Calculated properties

PBEsol gives monoclinic elemental silicon (Si) (P2₁/m) (P = 8 GPa) (remark: without LO-TO splitting) a highest optical phonon frequency at Γ of 586 cm-1. In experiments on Si (Fd-3m) at ambient pressure, the highest zone-centre phonon is 520 cm⁻¹ (Raman scattering).
PBEsol predicts that monoclinic Al₅CuCo (Cm) (remark: without LO-TO splitting) has a highest optical phonon frequency at Γ of 403 cm-1.
r²SCAN gives cubic Ni₃Ta (Pm3̄m) (remark: without LO-TO splitting) a highest optical phonon frequency at Γ of 243 cm-1.
r²SCAN gives rhombohedral NiLi₂O₂ (R3̄m) (remark: without LO-TO splitting) a highest optical phonon frequency at Γ of 574 cm-1.
PET-OMat-S (machine-learned potential) predicts that tetragonal Nb₄Ta₃Sc (P4/mmm) (remark: without LO-TO splitting) has a highest optical phonon frequency at Γ of 209 cm-1.
PET-OMat-S (machine-learned potential) predicts that orthorhombic indium orthovanadate (InVO₄) (Cmcm) (+0.75% [010]/[001] shear strain) (remark: without LO-TO splitting) has a highest optical phonon frequency at Γ of 896 cm-1. When unstrained InVO4 (Cmcm) is measured, the highest zone-centre phonon is 918 cm⁻¹ (Raman).
HSE06 predicts that half-Heusler LuPdBi (F-43m) (remark: without LO-TO splitting) has a highest optical phonon frequency at Γ of 143 cm-1.
PBEsol predicts that tetragonal Hf₂GeN₄ (I4̄2d) ([001] axis strained uniaxially by -1.2%) (remark: without LO-TO splitting) has a highest optical phonon frequency at Γ of 782 cm-1.